| Compound | Space group | System | Functional | Remark | Result | observed |
|---|---|---|---|---|---|---|
| PbCN2 | Pnma | - | the study of doping limits (r2SCAN+rVV10, against HSE06's band edges) | - | p-type Fermi level limit above E_v 0.84 eV | - |
| Ag2HgSnSeS3 | Cm | (001) surface | r2SCAN+rVV10 | - | surface energy γ 0.4 J/m^2 | - |
| Ba4Ir2O9 | P-62m | - | r2SCAN | - | shear elastic modulus 41 GPa; Young's modulus (Y) 106 GPa | - |
| C6H5O4N2F | P2_1/c | - | r2SCAN+rVV10 | - | magnetic moment per atom 0.0 μB per atom | - |
| wurtzite InP | - | - | r2SCAN | - | E_f -0.4 eV per atom | InP (F-43m): formation enthalpy = -22 kcal/mol |
| stannite Cu2BeSnS4 | - | - | r2SCAN | - | magnetic moment per atom 0.0 μB per atom | - |
| Cs3LaF6 | P2_1/c | - | r2SCAN | - | calculated minimum direct band gap 6.73 eV | - |
| Pb3O2I2 | Pnma | - | HSE06 | - | calculated minimum direct band gap 3.10 eV; calculated electronic band gap E_g with SOC included 2.61 eV | - |
| HfTi3C2 | P-3m1 | (20-21)-oriented surface | r2SCAN | - | electron work function 3.9 eV | - |
| Zn2InSbO6 | R3 | - | r2SCAN for the defects, against the other code's G0W0 band edges | - | p-type doping limit above the G0W0 VBM 2.39 eV; depth of the n-type pinning level below the G₀W₀ quasiparticle CBM -0.28 eV | - |
| Nd7DySe8 | Fm-3m | - | r2SCAN+rVV10 | 4f moments left out | magnetic moment per atom 0.0 μB per atom | - |
| TiMoAl6 | P4/mmm | interstitial C | r2SCAN | - | binding energy of an extra carbon atom to the host lattice -1.30 eV; excess volume of the cell with one added C atom over the pristine cell 7.2 Å^3; change in the cell's net magnetic moment due to a single carbon interstitial 0.00 Bohr magnetons | - |
| α-PbO2-type MgF2 | - | - | r2SCAN | - | volume 11 Å³/atom | MgF2 (P42/mnm): volume = 10.87 Å³/atom (diffraction) |
| PtSi15C16 | I-42m | - | r2SCAN | - | D_calc 3.98 g/cc; decomposition energy (negative if stable) 169 meV/atom; cohesive energy of the solid 6.31 eV per atom | - |
| Na2TeO3 | P2_1/c | - | HSE06 | - | calculated band-gap energy 4.3 eV | - |
| YPd2Cu2Ag | Imm2 | (010) surface | r2SCAN | - | surface energy γ 1.5 J/m^2 | - |
| CrTeBr | Pmmn | - | r2SCAN+rVV10 | - | sliding energy barrier 6.23 meV/Å^2 | - |
| GdIrIn | P-62m | - | r2SCAN | - | D_calc 11.92 g/cc; decomposition energy (negative if stable) -11 meV/atom; cohesive energy of the solid 5.27 eV per atom; Fermi-level density of states 0.65 per eV per atom | - |
| Hg3In2S6 | R3 | - | r2SCAN | - | hydrogenic donor ionization energy E_D 8.3 meV; effective Bohr radius of a hydrogenic donor 53.2 angstrom; ε_static (point-charge screening) 16.4 | - |
| RbAl2Ge2 | I4/mmm | (001)-oriented surface | r2SCAN | - | electron work function 1.7 eV | - |
| MnBe2 | P63/mmc | - | r2SCAN | - | K_0 104 GPa | - |
| CaPrCrO4 | Cmc2_1 | - | r2SCAN+U | - | volume 13 Å³/atom | - |
| Mn3CoRu2As3 | Amm2 | - | r2SCAN | - | E_f -0.3 eV per atom | - |
| Gd2O2(CO3) | Cmcm | - | an estimate of Ce³⁺'s light (PBEsol ΔSCF and a learned potential's force constants) | - | estimated Stokes shift for trivalent cerium 0.19 eV; estimated FWHM of each of the two Ce³⁺ emission bands at 300 K 186 meV | - |
| Pt2Ga2Al | P-3m1 | - | r2SCAN | - | volume 16 Å³/atom | - |
| Cs2(OH)Cl | P2_1/m | (11-2)-oriented surface | band alignment in G0W0 (on r2SCAN's bands) | about 0.4 eV more on a face of like energy; the crystal distorts in a learned potential | G0W0 ionization potential of the most stable surface 6.32 eV; electron affinity from one-shot GW -0.63 eV | - |
| CaGa2S4 | Cccm | - | G₀W₀@r2SCAN | - | calculated E_g^G₀W₀ 4.37 eV | CaGa2S4 (orthorhombic, Fddd): band gap = 4.2 eV |
| 1T-PtS2 | P-3m1 | - | r2SCANh | - | calculated band-gap energy 1.9 eV | band gap = 0.95 eV |
| Y2Pt4AlSi3 | P-4m2 | (112)-oriented surface | r2SCAN | on (112), with the saddle 0.64 eV below the gas | E_a(H2S(g) dissociative adsorption, r2SCAN) 0.00 eV | - |
| ScZrSe6 | Pm | (102)-oriented surface | r2SCAN+rVV10 | - | surface energy γ 0.3 J/m^2 | - |
| GeSiS4 | I-4 | P_S center | r2SCAN, against HSE06's band edges | - | position of the defect's donor level below E_CBM 2.51 eV; acceptor level position above E_v 2.07 eV; ionization energy of the deepest defect level, measured from the nearer band edge 1.51 eV | - |
| Hf3Nb2Ga3 | P6_3/mcm | - | r2SCAN | - | equilibrium crystal shape (ECS) elongation 1; flatness of the Wulff polyhedron 1; percentage area of the main crystallographic form in the equilibrium habit 31 %; area-weighted mean surface energy from the Wulff construction 2.22 J/m^2; formation energy of a 5 nm nanoparticle -0.221 eV per atom; Wulff crystal sphericity 0.97 | - |